Simulation summary

According to DFT-r2SCAN, the radium lutetium fluoride RaLuF5 in C2/c has a distance to the next valence band of 0.00 eV.
At the r²SCAN+rVV10 level, SbTeI in C2/m shows an elastic constant (C46) of 2.0 GPa.
At the DFT-r2SCAN level, intermetallic SrMgPtZn2 in Imm2 shows a mean Bader charge (Sr) of 1.39 e, a mean Bader charge (Mg) of 1.46 e, a mean Bader charge (Pt) of -1.86 e and a mean Bader charge (Zn) of -0.49 e.
According to r²SCAN+rVV10 shifted to the HSE06 gap, the cesium lead indium chloride CsPbInCl6 in P312 has a refractive index at long wavelengths of 1.73, an electronic permittivity of 2.98, a refractive index at 589 nm of 1.76, a birefringence at long wavelengths of 0.034, a birefringence at 589 nm of 0.038 and a Abbe number of 29.
At the DFT-r2SCAN level, intermetallic YScPt2 in P21/m shows a reflectance (450 nm) of 42 %, a reflectance (550 nm) of 57 %, a reflectance (633 nm) of 60 % and a reflectance (650 nm) of 60 %.
At the r²SCAN shifted to the HSE06 gap level, Na2BeSnAs2 in P3m1 shows a calculated onset above band gap of 0.62 eV, an onset of direct absorption at 10 per μm of 2.31 eV, a direct absorption at 589 nm of 1.7 per μm and an efficiency of an ideal solar cell 0.5 μm thick by direct absorption of 15.6 %.
According to DFT-r2SCAN, intermetallic Ni3Al in Pmmn has an electrons per atom (filled shells, Ni 3d) of 8.9, a band centre from the Fermi level (filled shells, Ni 3d) of -1.93 eV, an electrons per atom (filled shells, Al 3p) of 2.5 and a band centre from the Fermi level (filled shells, Al 3p) of -4.04 eV.
At the r²SCAN+rVV10 shifted to the HSE06 gap level, FrBrCl2 in R-3m shows a calculated onset above band gap of 0.28 eV, an onset of direct absorption at 10 per μm of 4.83 eV, a direct absorption at 589 nm of 0.00 per μm and an efficiency of an ideal solar cell 0.5 μm thick by direct absorption of 0.1 %.
At the DFT-r2SCAN level, the lanthanum gallium oxide LaGaO3 in P4/mbm shows a quadrupole coupling size (Ga) of 1.86 MHz and a highest NQR line (Ga) of 0.931 MHz. Experiment gives LaGaO3 (Pnma) a quadrupole coupling of 2 MHz (for Ga, for ⁶⁹Ga, by solid-state NMR, on a powder).
According to DFT-HSE06, C14H10O10 in P-1 has a calculated band gap of 2.75 eV.
According to DFT-r2SCAN, intermetallic Ti6AlBi2 in P-62m has a bulk modulus of 105 GPa.
According to DFT-r2SCAN, intermetallic SrRhPt in Imma has a volume of 19.3 Å³/atom.
According to r²SCAN+rVV10, the potassium lithium thorium telluride K2Li2ThTe4 in C2/m has a band centre from the valence band top (filled shells, Te 5s) of -9.71 eV, an electrons per atom (filled shells, Te 5p) of 4.9 and a band centre from the valence band top (filled shells, Te 5p) of -1.28 eV.
At the r²SCAN+rVV10 level, the rubidium erbium sulfide RbErS2 in R-3m (remark: 4f levels left out) shows an energy above hull of 0.0 meV/atom and a density of 5.00 g/cm³.
At the DFT-r2SCAN level, AgRu(SO4)2 in C2/m shows a field gradient Vzz (S) of -2.70 ×10²¹ V/m², a field gradient's asymmetry (S) of 0.09, a quadrupole coupling size (S) of 4.53 MHz and a highest NQR line (S) of 2.27 MHz.
At the DFT-r2SCAN level, Ti3MoCo2 in P4/mmm shows a field gradient Vzz (Mo) of 5.77 ×10²¹ V/m², a field gradient's asymmetry (Mo) of 0.00, a quadrupole coupling size (Mo) of 3.07 MHz, a highest NQR line (Mo) of 0.921 MHz, a field gradient Vzz (Co) of -2.68 ×10²¹ V/m² and a field gradient's asymmetry (Co) of 0.00.